{"compound": "L10 PtZn", "method": "GGA-PBEsol", "density of states within about 0.2 eV of the Fermi level [states/eV per atom]": 0.220, "mean Fermi velocity [10⁵ m/s]": 11.15, "shear modulus (Hill average) [GPa]": 74.39, "Young's modulus (Hill average) [GPa]": 199.0, "elastic constant C11 [GPa]": 340.7, "elastic constant C12 [GPa]": 113.1}
{"compound": "rock-salt HfC", "space_group": "Fm-3m", "system": "+1.5% shear strain between [001] and [110]", "method": "GGA-PBEsol", "density of states within about 0.2 eV of the Fermi level [states/eV per atom]": 0.145, "Drude plasma energy (mean over directions) [eV]": 3.605, "resistivity times mean free path, ρλ (mean over directions) [10⁻¹⁶ Ω m²]": 26.34, "energy relative to the unstrained cell [meV/atom]": 1.501, "shear stress [GPa]": 2.621}
{"compound": "B2 RuAl", "space_group": "Pm-3m, No. 221", "system": "+4.5% shear strain between [110] and [001]", "method": "WC", "density of states within about 0.2 eV of the Fermi level [states/eV per atom]": 0.775, "mean Fermi velocity [10⁵ m/s]": 5.623, "Drude plasma energy (mean over directions) [eV]": 7.871, "resistivity times mean free path, ρλ (mean over directions) [10⁻¹⁶ Ω m²]": 5.549}
{"compound": "TiZr2N3", "space_group": "I4/mmm, No. 139", "method": "r²SCAN", "density of states within about 0.2 eV of the Fermi level [states/eV per atom]": 0.355, "Drude plasma energy (mean over directions) [eV]": 7.016, "Drude plasma energy (in the basal plane) [eV]": 8.007, "Drude plasma energy (along c) [eV]": 4.411, "resistivity times mean free path, ρλ (mean over directions) [10⁻¹⁶ Ω m²]": 7.945, "resistivity times mean free path, ρλ (in the basal plane) [10⁻¹⁶ Ω m²]": 6.307}
{"compound": "L12 TiIr3", "method": "DFT-LDA", "density of states within about 0.2 eV of the Fermi level [states/eV per atom]": 0.664, "mean Fermi velocity [10⁵ m/s]": 5.046, "shear modulus (Hill average) [GPa]": 194.9, "Young's modulus (Hill average) [GPa]": 492.2, "elastic constant C11 [GPa]": 510.8, "elastic constant C12 [GPa]": 263.4}
{"compound": "Heusler LiIrGa2", "system": "at 6 GPa", "method": "r²SCAN", "density of states within about 0.2 eV of the Fermi level [states/eV per atom]": 0.335, "mean Fermi velocity [10⁵ m/s]": 8.999}
{"compound": "Ru2Cu", "space_group": "P-3m1", "method": "r²SCAN+rVV10", "density of states within about 0.2 eV of the Fermi level [states/eV per atom]": 1.068, "mean Fermi velocity [10⁵ m/s]": 4.178}
{"compound": "fluorite-type LaH2", "space_group": "Fm-3m", "system": "+3% biaxial strain in the (001) plane", "method": "GGA-PBE", "density of states within about 0.2 eV of the Fermi level [states/eV per atom]": 0.324, "mean Fermi velocity [10⁵ m/s]": 5.063, "energy relative to the unstrained cell [meV/atom]": 7.002, "mean in-plane stress, positive in tension [GPa]": 2.455}
{"compound": "Ti2InC", "space_group": "P63/mmc", "system": "+2% biaxial strain in the (0001) plane", "method": "GGA-PBE", "density of states within about 0.2 eV of the Fermi level [states/eV per atom]": 0.312}
{"compound": "LaAl4", "space_group": "I4/mmm", "method": "GGA-PBE", "density of states within about 0.2 eV of the Fermi level [states/eV per atom]": 0.506}
{"compound": "B2 MgSc", "space_group": "Pm-3m", "method": "GGA-PBE", "density of states within about 0.2 eV of the Fermi level [states/eV per atom]": 1.219, "mean Fermi velocity [10⁵ m/s]": 3.134}
{"compound": "AuCu3-type YIn3", "space_group": "Pm-3m, No. 221", "method": "GGA-PBEsol", "density of states within about 0.2 eV of the Fermi level [states/eV per atom]": 0.443, "mean Fermi velocity [10⁵ m/s]": 7.249, "shear modulus (Hill average) [GPa]": 30.55, "Young's modulus (Hill average) [GPa]": 78.90, "elastic constant C11 [GPa]": 100.6, "elastic constant C12 [GPa]": 44.08}
{"compound": "Ni3Si", "space_group": "Pm-3m, No. 221", "system": "+0.8% uniaxial strain along [111]", "method": "GGA-PBEsol", "remark": "doubtful", "density of states within about 0.2 eV of the Fermi level [states/eV per atom]": 0.459}
{"compound": "AuIn2", "space_group": "Fm-3m", "system": "+1% uniaxial strain along [001], other dimensions held", "method": "GGA-PBE", "density of states within about 0.2 eV of the Fermi level [states/eV per atom]": 0.352, "mean Fermi velocity [10⁵ m/s]": 11.65, "energy relative to the unstrained cell [meV/atom]": 0.121, "uniaxial stress, positive in tension [GPa]": 0.729}
{"compound": "Ba2N", "space_group": "R-3m, No. 166", "system": "+1.2% biaxial strain in the (0001) plane", "method": "revPBE", "density of states within about 0.2 eV of the Fermi level [states/eV per atom]": 0.570, "mean Fermi velocity [10⁵ m/s]": 2.916}
{"compound": "cubic Ti3Sb", "method": "DFT-LDA", "density of states within about 0.2 eV of the Fermi level [states/eV per atom]": 1.658}
{"compound": "breithauptite (NiSb)", "space_group": "P6_3/mmc, No. 194", "system": "+1.5% uniaxial strain along [0001]", "method": "GGA-PBEsol", "density of states within about 0.2 eV of the Fermi level [states/eV per atom]": 0.489, "mean Fermi velocity [10⁵ m/s]": 6.330, "Drude plasma energy (mean over directions) [eV]": 6.441, "Drude plasma energy (in the basal plane) [eV]": 6.605, "Drude plasma energy (along c) [eV]": 6.099, "resistivity times mean free path, ρλ (mean over directions) [10⁻¹⁶ Ω m²]": 9.633}
{"compound": "Mo", "method": "GGA-PBEsol", "density of states within about 0.2 eV of the Fermi level [states/eV per atom]": 0.613, "mean Fermi velocity [10⁵ m/s]": 8.071, "Drude plasma energy (mean over directions) [eV]": 8.826, "resistivity times mean free path, ρλ (mean over directions) [10⁻¹⁶ Ω m²]": 5.878, "expt.": "plasma energy = 7.5 eV; Mo (Im-3m): product of resistivity and mean free path = 7.7 10⁻¹⁶ Ω m² (film, 295 K, by Fuchs' model, Fuchs-Sondheimer fit of resistivity against thickness)"}
{"compound": "Au5Sn", "space_group": "R32, No. 155", "method": "r²SCAN", "density of states within about 0.2 eV of the Fermi level [states/eV per atom]": 0.264, "Drude plasma energy (mean over directions) [eV]": 6.566, "Drude plasma energy (in the basal plane) [eV]": 6.859, "Drude plasma energy (along c) [eV]": 5.940, "resistivity times mean free path, ρλ (mean over directions) [10⁻¹⁶ Ω m²]": 12.42, "resistivity times mean free path, ρλ (in the basal plane) [10⁻¹⁶ Ω m²]": 11.23}
{"compound": "Ag", "space_group": "Fm-3m", "method": "WC", "density of states within about 0.2 eV of the Fermi level [states/eV per atom]": 0.259, "mean Fermi velocity [10⁵ m/s]": 14.48, "Drude plasma energy (mean over directions) [eV]": 9.267, "resistivity times mean free path, ρλ (mean over directions) [10⁻¹⁶ Ω m²]": 8.453, "expt.": "plasma energy = 9.2 eV (Drude fit with constant interband permittivity)"}
{"compound": "BaSi4", "space_group": "I4/mmm, No. 139", "system": "on the lattice of BaAl4", "method": "RPBE", "remark": "doubtful", "density of states within about 0.2 eV of the Fermi level [states/eV per atom]": 0.394}
{"compound": "LiTlGe", "space_group": "F-43m", "method": "vdW-DF-cx", "density of states within about 0.2 eV of the Fermi level [states/eV per atom]": 0.135}
{"compound": "Cu", "space_group": "Fm-3m", "system": "+2% uniaxial strain along [111]", "method": "LDA (VWN)", "density of states within about 0.2 eV of the Fermi level [states/eV per atom]": 0.296, "mean Fermi velocity [10⁵ m/s]": 10.97, "Drude plasma energy (mean over directions) [eV]": 9.086, "Drude plasma energy (in the basal plane) [eV]": 9.099, "Drude plasma energy (along c) [eV]": 9.060, "resistivity times mean free path, ρλ (mean over directions) [10⁻¹⁶ Ω m²]": 6.569, "expt.": "unstrained Cu (Fm-3m): plasma energy = 9 eV (approximate, Drude plasma energy), plasma energy = 9.3 eV (bulk, Drude parameter), plasma energy = 8.88 eV (Drude fit to measured dielectric function)"}
{"compound": "WV2", "space_group": "Fd-3m, No. 227", "method": "GGA-PBE", "density of states within about 0.2 eV of the Fermi level [states/eV per atom]": 0.548}
{"compound": "TaMoN2", "space_group": "Imm2", "method": "WC", "density of states within about 0.2 eV of the Fermi level [states/eV per atom]": 0.341, "mean Fermi velocity [10⁵ m/s]": 5.066}
{"compound": "TaAl2", "space_group": "P6/mmm", "method": "TPSS", "density of states within about 0.2 eV of the Fermi level [states/eV per atom]": 0.640, "mean Fermi velocity [10⁵ m/s]": 4.019}
{"compound": "V3CdN", "space_group": "Pm-3m", "method": "r²SCAN", "density of states within about 0.2 eV of the Fermi level [states/eV per atom]": 1.317, "Drude plasma energy (mean over directions) [eV]": 3.600, "resistivity times mean free path, ρλ (mean over directions) [10⁻¹⁶ Ω m²]": 8.058}
{"compound": "γ′-TaCo3", "method": "r²SCAN", "density of states within about 0.2 eV of the Fermi level [states/eV per atom]": 0.706, "mean Fermi velocity [10⁵ m/s]": 2.924}
{"compound": "CuAl", "space_group": "P63/mmc", "method": "r²SCAN", "density of states within about 0.2 eV of the Fermi level [states/eV per atom]": 0.299, "mean Fermi velocity [10⁵ m/s]": 7.535, "shear modulus (Hill average) [GPa]": 51.21, "Young's modulus (Hill average) [GPa]": 134.9, "elastic constant C11 [GPa]": 176.5, "elastic constant C12 [GPa]": 101.7, "expt.": "CuAl (body-centred orthorhombic): Young's modulus = 138 GPa"}
{"compound": "LiPd7", "space_group": "Fm-3m, No. 225", "method": "GGA-PBE", "density of states within about 0.2 eV of the Fermi level [states/eV per atom]": 1.534}
{"compound": "CaAl2Ga2", "space_group": "P-3m1, No. 164", "method": "GGA-PBEsol", "density of states within about 0.2 eV of the Fermi level [states/eV per atom]": 0.464, "Drude plasma energy (mean over directions) [eV]": 5.082, "Drude plasma energy (in the basal plane) [eV]": 5.548, "Drude plasma energy (along c) [eV]": 3.988, "resistivity times mean free path, ρλ (mean over directions) [10⁻¹⁶ Ω m²]": 13.70, "resistivity times mean free path, ρλ (in the basal plane) [10⁻¹⁶ Ω m²]": 11.57}
{"compound": "PtRh", "space_group": "R-3m, No. 166", "method": "DFT-LDA", "density of states within about 0.2 eV of the Fermi level [states/eV per atom]": 1.710, "mean Fermi velocity [10⁵ m/s]": 4.258}